Simulation summary

At the PBE level, Ti8O13 in R-3 shows a volume of 12 Å³ per atom.

At the SevenNet-l3i5 (machine-learned potential) level, Re3Mn3In2C2 in P4mm (+1% biaxial strain in the (110) plane) (remark: not the ground state) shows a volume of 14 Å³ per atom.

According to PBEsol, PbHfO2S in P4/mmm (at a pressure of 12 GPa) has a volume of 16 Å³ per atom.

At the PBE level, In3Na5O4 in Pmm2 shows a volume of 19 Å³ per atom.

According to PET-OMat-S (machine-learned potential), Ba2Mn2Sb2O in P63/mmc (remark: not the ground state) has a volume of 29 Å³ per atom. As measured, it has a volume of 27.50 Å³/atom (diffraction).

At the MACE-MPA-0 (machine-learned potential) level, ScInC3N6 in R3c shows a volume of 14 Å³ per atom.

At the LDA level, ScGaN2 in R-3m (+1% biaxial strain in the (0001) plane) shows a volume of 10 Å³ per atom.

According to PBEsol, InGaN2 in R3m has a volume of 13 Å³ per atom.

According to PBEsol, La2NiMnS6 in Fm-3m has a volume of 18 Å³ per atom.

At the LDA level, SrCa2F6 in I4/mmm shows a volume of 13 Å³ per atom.

At the PBEsol level, LaSi2 in P6/mmm shows a volume of 21 Å³ per atom.

At the r2SCAN level, ZnHgSe2 in P-4m2 shows a volume of 26 Å³ per atom.

At the r2SCAN level, LiTaO3 in R-3c shows a volume of 11 Å³ per atom. In the lab, LiTaO3 (R3c) shows a volume of 10.56 Å³/atom (diffraction).

At the SevenNet-0 (machine-learned potential) level, SnGe2SiO8 in P3 shows a volume of 19 Å³ per atom.

According to rev-vdW-DF2, NbOCl3 in P42/mnm (-1.2% isotropic strain within the (001) plane) has a volume of 22 Å³ per atom. In experiments on unstrained NbOCl3 (P42/mnm), the volume is 23.40 Å³/atom (diffraction).

According to PET-MAD-S 1.6 (machine-learned potential), ZrSi4CGe4 in Cm has a volume of 20 Å³ per atom.